DFT results

* Ti3Hf2CN4 in No. 166, neutral point defect V(Ti) (site 2 of 2), periodic cell with 40 atoms: optB88-vdW D(E) averaged from about 0.4 eV below to about 0.4 eV above EF 0.360 states/eV per atom
* ordered Hf0.5Ti0.5N in No. 10: r²SCAN D(E) averaged from about 0.4 eV below to about 0.4 eV above EF 0.368 states/eV per atom
* Ba2N (dibarium nitride) in No. 166, (11-20) surface plane, t_film = 9.9 Å: LDA D(E) averaged from about 0.2 eV below to about 0.2 eV above EF 0.394 states/eV per atom
* ordered Sn0.125Ge0.25Si0.625 in No. 8: GFN1-xTB (tight binding) (remark: doubtful: the gap is so narrow that the bands may be crossed or inverted) calculated bandgap 0.1 eV
* Sn2SSe3 in P3m1, Nb substituting for Sn (next to 6 Se), 1 in 8: PBE+D2 (remark: doubtful) total spin moment per cell 0.222 Bohr magnetons, largest single-site spin moment (m_max) 0.058 Bohr magnetons
* GaP (gallium phosphide), (110) surface plane, t_film = 11.7 Å: HSE06@PBE CBM depth below vacuum 3.9 eV [experiment: electron affinity = 3.74 eV ((110) face, photoemission ionisation energy less the band gap)]
* InN (indium nitride) in No. 216, (110) surface plane, t_film = 10.7 Å: WC (remark: doubtful: it includes the strain energy of another functional's geometry) surface energy per unit area 1.4 J/m2
* (11-20)-oriented ordered InP0.5Sb0.5 surface in No. 160, t_film = 4.4 Å: GGA-PBEsol mean nearest-neighbour distance 2.570 Å, film thickness (nucleus to nucleus) 3.163 Å, minimum atomic pair distance r_min 2.491 Å